PBEsol run on Zr2Si (space group I4/mcm), Al substituting for Si, 1 in 8 finished: cell parameter a = 6.567 angstrom, unit-cell edge length c = 5.285 angstrom, average nearest-neighbor distance at the 10-coordinate dopant site = 2.800 angstrom, per-atom volume change ΔV/V0 = 0.963 %
PBE+D3(BJ) run on In₂SbBi (space group P4mm) finished: cell parameter a = 4.876 angstrom, unit-cell edge length c = 4.804 angstrom
r²SCAN run on MoAl₂ (space group Cmmm), gallium at the aluminum position (Ga_Al) (site 2 of 3), 1 out of 36 finished: cell parameter a = 4.098 angstrom, b = 12.06 angstrom, unit-cell edge length c = 3.650 angstrom, average nearest-neighbor distance at the 12-coordinate dopant site = 2.761 angstrom, per-atom volume change ΔV/V0 = 0.061 %
PBE run on hexagonal CdTe finished: cell parameter a = 4.658 angstrom, unit-cell edge length c = 7.639 angstrom, volumetric mass density = 5.552 g/cm3, nearest-neighbor distance averaged over all atoms = 2.855 angstrom, closest atom–atom distance = 2.855 angstrom; vs lab value: a = 4.57, c = 7.47 Å, density 5.9 g/cm³ (wurtzite, 300 K)
PBE+D3(BJ) run on AuI (space group P4₂/ncm), tellurium at the iodine position (Te_I), 12.5% Te-doped, under +3% (001) epitaxial strain finished: cell parameter a = 4.398 angstrom, unit-cell edge length c = 13.33 angstrom, average nearest-neighbor distance at the 2-coordinate dopant site = 2.565 angstrom, per-atom volume change ΔV/V0 = -1.098 %
PBE run on NaCuO₂ (space group C2/m), fluorine at the oxygen position (F_O), F doping level: 25% (remark: doubtful) finished: cell parameter a = 6.556 angstrom, per-atom volume change ΔV/V0 = 2.519 %
PBEsol run on HfTiGa₂As₂ (space group C2) finished: cell parameter a = 5.111 angstrom, b = 8.645 angstrom, unit-cell edge length c = 5.143 angstrom
PBE run on Li₂MnCoAs₂ (space group P4̄m2) (remark: doubtful) finished: cell parameter a = 3.809 angstrom, unit-cell edge length c = 6.260 angstrom, volumetric mass density = 5.075 g/cm3, nearest-neighbor distance averaged over all atoms = 2.500 angstrom, closest atom–atom distance = 2.403 angstrom
PBEsol run on NbTi₃Si₄ (space group Pmmm) finished: cell parameter a = 3.553 angstrom, b = 4.320 angstrom, unit-cell edge length c = 7.570 angstrom
rev-vdW-DF2 run on tungstenite (WS₂) (space group P6₃/mmc) finished: cell parameter a = 3.171 angstrom, unit-cell edge length c = 12.39 angstrom, volumetric mass density = 7.629 g/cm3, nearest-neighbor distance averaged over all atoms = 2.417 angstrom, avg. interlayer spacing = 6.197 angstrom; vs lab value: a = 3.154 Å (2H), density 7.5 g/cm³ (C7)
r²SCAN run on BiSb₃O₄Br₄, freestanding sheet finished: cell parameter a = 5.415 angstrom, thickness between the outermost atoms = 5.681 angstrom
PBEsol run on Li₂ZnCl₄ (space group I4₁/amd), tellurium at the chlorine position (Te_Cl), 1 out of 16 finished: cell parameter a = 7.272 angstrom, unit-cell edge length c = 10.48 angstrom, average nearest-neighbor distance at the 4-coordinate dopant site = 2.734 angstrom, per-atom volume change ΔV/V0 = 3.373 %
PBE+D3(BJ) run on 3R-Ta₂CS₂ finished: cell parameter a = 3.258 angstrom, unit-cell edge length c = 25.15 angstrom; vs lab value: a = 3.276, c = 25.62 Å (3-layer polytype, powder)
PBE run on Bi₂Sb₂S₃Te₃, freestanding sheet finished: cell parameter a = 4.165 angstrom, b = 7.241 angstrom, nearest-neighbor distance averaged over all atoms = 2.804 angstrom, thickness between the outermost atoms = 7.399 angstrom, mean Sb–neighbor distance (3 nearest neighbors) = 2.691 angstrom
PBEsol run on Pb5SeTe4 (space group R-3m), Al substituting for Pb (site 1 of 3), 20% Al finished: cell parameter a = 4.323 angstrom, unit-cell edge length c = 55.83 angstrom, average nearest-neighbor distance at the 6-coordinate dopant site = 2.921 angstrom, per-atom volume change ΔV/V0 = -6.609 %
PBEsol run on CoNi₂Si₆ (space group P3̄m1) finished: cell parameter a = 3.765 angstrom, unit-cell edge length c = 9.329 angstrom, volumetric mass density = 5.000 g/cm3, nearest-neighbor distance averaged over all atoms = 2.292 angstrom, closest atom–atom distance = 2.269 angstrom